Calculated properties

CoPdGe (P4/nmm)
functional: r2SCAN
volume per atom: 13.6 Å3/atom

trigonal Zr5S8Se2 (P-3m1, #164)
functional: PBE+D3(BJ)
volume per atom: 22.3 Å3/atom

hexagonal TaMo2N3 (P-6m2, #187), [0001] axis strained uniaxially by +2%
functional: PBEsol
volume per atom: 10.2 Å3/atom

Ni6SbSe2 (I4mm)
functional: LDA
volume per atom: 13.2 Å3/atom

FeBi2S4 (Pnma), at 3 GPa
functional: PET-OMAD-S (machine-learned potential)
volume per atom: 19.0 Å3/atom

CdHgZn3S5 (R3m), +0.8% biaxial strain in the (0001) plane
functional: Stillinger-Weber (force field)
volume per atom: 21.9 Å3/atom

AsSbSeTe2 (Imm2)
functional: PET-MAD-S 1.6 (machine-learned potential)
volume per atom: 28.2 Å3/atom

monoclinic Ta2AlCN2 (Pm, #6)
functional: PBEsol
volume per atom: 11.0 Å3/atom

trigonal Co4Cu3Al7 (P3m1, #156), [11-20] axis strained uniaxially by +0.8%
functional: EAM (force field)
remark: doubtful: it relaxed to a cell whose proportions differ from the given one's by over 8%
volume per atom: 14.0 Å3/atom

tetragonal nickel monoxide (P4/nmm, #129)
functional: vdW-DF2
volume per atom: 12.1 Å3/atom
measured: NiO (Fm-3m): volume = 9.12 Å³/atom (diffraction)

orthorhombic Rb2Sn2Cl3I3 (Pmmm, #47), external pressure of 0.5 GPa
functional: PBE
volume per atom: 41.1 Å3/atom

orthorhombic AgCuAl2 (Pmm2, #25)
functional: PBEsol
volume per atom: 14.8 Å3/atom

R8 Si (R-3)
functional: PBE
volume per atom: 18.3 Å3/atom
measured: Si (Fd-3m): volume = 20.02 Å³/atom (diffraction)

CuPt-ordered InGaSb2
functional: LDA
volume per atom: 30.8 Å3/atom

rhombohedral Li2VCo3O8 (R3m, #160)
functional: PBE
volume per atom: 9.4 Å3/atom

orthorhombic Cd4ZnTe5 (Imm2, #44), -2% equibiaxial strain in (001)
functional: vdW-DF-C09
volume per atom: 32.9 Å3/atom